## Y2CdS4 thiospinel, -0.5% biaxial strain in the (001) plane
HSE06@PBE results
calculated smallest direct gap: 2.129 eV

## trigonal GaAlBN3 (space group #156), at 12 GPa
HSE06@PBE results
calculated smallest direct gap: 4.926 eV

## monoclinic RbKH4N2 (space group #6), +1.5% uniaxial strain along [100], other dimensions held
LDA results
calculated smallest direct gap: 2.126 eV

## alpha-mercury(II) iodide (space group #137)
GW (G₀W₀@PBE) results
calculated smallest direct gap: 2.024 eV
measured: band gap 2.13 eV (300 K)

## LaSnAlTiO6 (space group F-43m), -2.4% uniaxial strain along [001]
HSE06 results
calculated smallest direct gap: 3.023 eV

## vacancy-ordered double perovskite rubidium hexachlorostannate(IV), +3% uniaxial strain along [110], other dimensions held
HSE06 results
calculated smallest direct gap: 3.878 eV
measured: unstrained Rb2SnCl6 (Fm-3m): optical gap 4.42 eV (powder, diffuse reflectance)

## monoclinic Ga5AlAs6 (space group #6)
HSE06@PBE results
calculated smallest direct gap: 1.419 eV

## spinel MgLu2S4, +1.2% biaxial strain in the (001) plane
PBEsol results
calculated smallest direct gap: 1.823 eV

## monoclinic LiAgF2 (space group #12)
PBE results
calculated smallest direct gap: 3.194 eV

## diamond (carbon), at 1.5 GPa
GFN1-xTB (tight binding) results
calculated smallest direct gap: 6.050 eV
measured: C (diamond, Fd-3m) at ambient pressure: smallest direct gap 7.3 eV

## Li2ClBr (space group R-3m), +1.5% shear strain between [1-100] and [0001]
HSE06@PBE results
calculated smallest direct gap: 6.104 eV

## BaPbZr2O6 (space group Cm), -2.25% biaxial strain in the (100) plane
mBJ results
calculated smallest direct gap: 4.623 eV

## Li3OCl (space group Pm-3m)
GW (G₀W₀@PBE) results
calculated smallest direct gap: 7.198 eV

## tetragonal BaBiO2Br (space group #107)
HSE06 results
calculated smallest direct gap: 3.523 eV

## MgCd3S4 (space group Pm)
HSE06@PBE results
calculated smallest direct gap: 2.510 eV

## Ga2TeS (space group P-6m2), +0.75% biaxial strain in the (0001) plane
HSE06 results
calculated smallest direct gap: 0.669 eV

## cubic Zr3Ni3Sb4 (space group #220)
LDA results
calculated smallest direct gap: 0.672 eV

## ZrO2 (space group P42/nmc)
GW (G₀W₀@LDA) results
calculated smallest direct gap: 5.897 eV
measured: ZrO2 (tetragonal, P42/nmc): smallest direct gap 5.87 eV (film, nanostructure, 5 nm layers in Al2O3 nanolaminate, Al2O3 absorption subtracted, optical transmission and reflection)

## 4H-ZnS (space group P63mc)
HSE06@PBE results
calculated smallest direct gap: 3.451 eV
measured: band gap 3.85 eV (4H)

## Cu2BiSbO4 (space group P21/m)
PBE+D4 results
calculated smallest direct gap: 0.562 eV

## monoclinic InGaAl2O6 (space group #8)
HSE06@PBE results
calculated smallest direct gap: 3.893 eV

## rhombohedral KInPI (space group #160)
PBE results
calculated smallest direct gap: 0.998 eV

## triclinic Hf3Se2S4 (space group #2)
HSE06@PBE results
calculated smallest direct gap: 2.277 eV

## CuAu-ordered GaAlAs2, -1.5% uniaxial strain along [100]
LDA results
calculated smallest direct gap: 1.000 eV

## orthorhombic Pd3Nb2S8 (space group #55), -0.75% biaxial strain in the (001) plane
r2SCANh results
calculated smallest direct gap: 1.489 eV

## NaPbZrNbO6 (space group F-43m)
HSE06@PBE results
calculated smallest direct gap: 4.493 eV

## Mo4S3Te5 (space group Cm), -2.4% uniaxial strain along [010]
optB88-vdW results
calculated smallest direct gap: 0.810 eV

## rhombohedral GaAlSb2 (space group #160)
PBE0@PBE results
calculated smallest direct gap: 1.096 eV

## orthorhombic Zn3SeTe2 (space group #21)
r2SCAN results
calculated smallest direct gap: 0.923 eV

## tetragonal PbCdGeS4 (space group #82), +1.2% biaxial strain in the (001) plane
PBE results
calculated smallest direct gap: 2.334 eV

## monoclinic Mg5CdO6 (space group #12)
HSE06@PBE results
calculated smallest direct gap: 4.549 eV

## CdZnSSe (space group P3m1), -1.6% uniaxial strain along [0001]
LDA results
calculated smallest direct gap: 0.570 eV
measured: Cd0.5Zn0.5S0.5Se0.5 (wurtzite, P63mc): band gap 2.45 eV (film, 300 K, optical transmission)